GFN1-xTB (tight binding) gives Nb8Ag (#139) (+1% equibiaxial strain in (001)) a volume per atom of 18.2 Å3/atom.
SevenNet-0 (machine-learned potential) predicts that Ti2CAs (#166) (remark: doubtful: it relaxed to a cell whose proportions differ from the given one's by over 8%) has a volume per atom of 13.5 Å3/atom.
DFT-PBEsol gives Mg5CdZn4Sn2 (I4/mmm) (+1.6% biaxial strain in the (001) plane) a volume per atom of 19.6 Å3/atom.
MS1 gives LiCo2Si (#225) a volume per atom of 9.8 Å3/atom.
PET-OMAD-S (machine-learned potential) predicts that Rb2AuAgTe2 (C2/m) has a volume per atom of 39.8 Å3/atom.
DFT-r2SCAN gives Al7P4As2Sb (R3m) a volume per atom of 22.4 Å3/atom.
PET-OMAD-S (machine-learned potential) gives In4Ga3P3As4 (#160) a volume per atom of 24.7 Å3/atom.
rev-vdW-DF2 predicts that NbSe2 (P42/mnm) (at 2.5 GPa) has a volume per atom of 23.2 Å3/atom. When NbSe2 (P-6m2) at ambient pressure is measured, the volume is 22.24 Å³/atom (diffraction).